1. scheelite-type SrMoO$_4$, structure from r2SCAN relaxation: B3LYP computed minimum direct energy gap 5.56 eV
2. Rb$_2$In$_2$(Te$_4$O$_{10}$)(TeO$_3$)$_2$ [P-1], structure from r2SCAN relaxation: LC-ωPBE computed minimum direct energy gap 9.60 eV
3. NaInSe$_2$ [R-3m]: r2SCANh computed minimum direct energy gap 2.29 eV
4. Ba$_5$In$_4$Te$_4$S$_7$ [Imm2], structure from r2SCAN with the rVV10 vdW correction: HSE06 with spin-orbit coupling computed minimum direct energy gap 1.97 eV [experimental value: band gap = 2.13 eV (optical absorption edge)]